When the (010) facet of SnGeO₄ [Cmmm] (13.3 Å thick film) is calculated with DFT-PBE, the calculated band gap is 0.80 eV.

When HfGeO₄ [F222] is calculated with HSE06@PBE, the calculated band gap is 4.33 eV.

When SiPBr [C2] is calculated with rev-vdW-DF2, the calculated band gap is 0.89 eV.

We ran HSE06@PBE on the (001) surface of BaTeO3 [P21/m] (13.5 Å film) and found that its calculated band gap is 3.88 eV. Measurements on BaTeO3 (P21/m) find an optical gap of 3.8 eV (from a Tauc plot for direct transitions, at an unstated temperature, by diffuse reflectance, on a powder).

When ZrHf₂CN [R3m] is calculated with DFT-r2SCAN, the calculated band gap is 0.00 eV.

We ran HSE06@PBE on the (100) facet of Cd₃SSeTe [Imm2] (6.6 Å thick film) and found that its calculated band gap is 1.90 eV.

We ran PBE0@PBE on the (0001) surface of InGaO3 [R-3] (18.8 Å film) and found that its calculated band gap is 4.03 eV. As measured, bulk InGaO3 (β-Ga2O3 type, C2/m) has a band gap of 3.3 eV (approximate).

When PtHfS₂Se₂ [Pm] is calculated with HSE06@PBE, the calculated band gap is 1.00 eV.

We ran DFT-HSE06 on the (100) facet of anatase TiO₂ [I4₁/amd] (7.6 Å thick film) and found that its calculated band gap is 3.90 eV. In the lab, bulk TiO2 (anatase, I41/amd) shows a band gap of 3.2 eV (bulk).

We ran PBEsol+D3(BJ) on Cd₂SSe [P3m1] and found that its calculated band gap is 0.57 eV.

When the (101̄0) facet of hcp Os (11.9 Å thick film) is calculated with DFT-r2SCAN, the calculated band gap is 0.00 eV. As measured, bulk Os (P63/mmc) has a band gap of 0 eV (a metal, no gap).

When SrAl2Ga2 [I4/mmm] is calculated with rev-vdW-DF2, the calculated band gap is 0.00 eV.

When the (010) surface of InBr [Cmcm] (18.1 Å film) is calculated with DFT-HSE06, the calculated band gap is 1.41 eV. Experimentally, bulk InBr (Cmcm) has a band gap of 2.13 eV (single crystal, 2 K, wavelength-modulated absorption).

We ran B3LYP on CaCdC2O6 [R-3] and found that its calculated band gap is 5.84 eV.

When the (100) facet of CoTiSi [Pnma] (9.2 Å thick film) is calculated with DFT-PBE, the calculated band gap is 0.00 eV.

We ran AM05 on Na3Li3ZnGa2 [Cm] and found that its calculated band gap is 0.00 eV.

When Ca4HfZr3Te12 [P-1] is calculated with DFT-r2SCAN, the calculated band gap is 0.30 eV.

We ran HSE06@PBE on RbBr [Pm3̄m] and found that its calculated band gap is 5.64 eV. In the lab, RbBr (rock salt, Fm-3m) shows a band gap of 7.2 eV (mostly low-temperature values).

We ran PBE0@PBE on Sb2Se3 [Pnma] (remark: doubtful: the k-points may have missed a band edge, or a crossing of bands) and found that its calculated band gap is 1.88 eV. Measurements on Sb2Se3 (Pnma) find a band gap of 1.2 eV (300 K).

When zinc-blende ScN is calculated with PBEsol0, the calculated band gap is 4.30 eV. In experiments on ScN (Fm-3m), the band gap is 0.9 eV.

We ran RPBE+D3 on the (111) facet of C [Fd3̄m] (slab thickness 18.6 Å, H-passivated) and found that its calculated band gap is 2.46 eV. When bulk C (diamond, Fd-3m) is measured, the band gap is 5.4 eV (0 K).

When a thin film exposing the (112̄0) face of AlGaP₂ (thickness ≈ 8 Å, indexed as {110} in the underlying cubic cell, Sb substituted for the outermost P) is calculated with HSE06@PBE, the calculated band gap is 0.66 eV.

When the (010) facet of Mo₂NbTi [Imm2] (6.6 Å thick film) is calculated with DFT-PBEsol, the calculated band gap is 0.00 eV.

When Cu2Sb-type AlMnGe is calculated with DFT (LDA), the calculated band gap is 0.00 eV. Experiment gives it a band gap of 0 eV (metallic, no gap).

When a two-dimensional crystal of GaIn₂Se₃ [P1] (1L) is calculated with HSE06@PBE, the calculated band gap is 2.45 eV.

When FeAsS [P2₁/c] is calculated with DFT-PBE, the calculated band gap is 0.80 eV. Experiment gives it a band gap of 0.78 eV.

We ran HSE06@PBE on the (100) surface of In2O3 [Pbcn] (16.0 Å film) and found that its calculated band gap is 2.18 eV. In experiments on bulk In2O3 (Ia-3), the optical gap is 3.7 eV (roughly, the onset of strong absorption, above a weak onset, at an unstated temperature).

When the (010) surface of Ta2O5 [Pmmn] (6.5 Å film) is calculated with HSE06@PBE, the calculated band gap is 3.78 eV. Measurements on bulk Ta2O5 (phase not stated) find a band gap of 3.85 eV (crystalline).

When the (100) facet of FeB₂ [Pnma] (11.9 Å thick film) is calculated with vdW-DF-cx, the calculated band gap is 0.00 eV.

We ran mBJ on HgCd₅S₃TeSe₂ [Pm] and found that its calculated band gap is 1.23 eV.

We ran DFT-r2SCAN on the (110) facet of AlCoRuNb [P4mm] (6.5 Å thick film) and found that its calculated band gap is 0.00 eV.

When the (001) facet of Zr₂HfCN₂ [Immm] (4.9 Å thick film) is calculated with r²SCAN+rVV10, the calculated band gap is 0.00 eV.